First-principles data

Crystal	Symmetry	observed	Functional	Remark	Heat of formation [eV per atom]
LuMnSi3	P6_3/mmc, No. 194	-	PBE	-	-0.4
BiSbSTe2	R3m, No. 160	-	PBE+D3(BJ)	-	-0.2
Ca5Si3	I4/mcm	formation enthalpy = -442.4 kJ/mol (powder, 298 K, Knudsen effusion mass spectrometry and microbalance)	r²SCAN	doubtful: it includes the strain energy of another functional's geometry	-0.6
Mn4HgGaO7	P6_3/mmc, No. 194	-	PBE+U	-	-1.7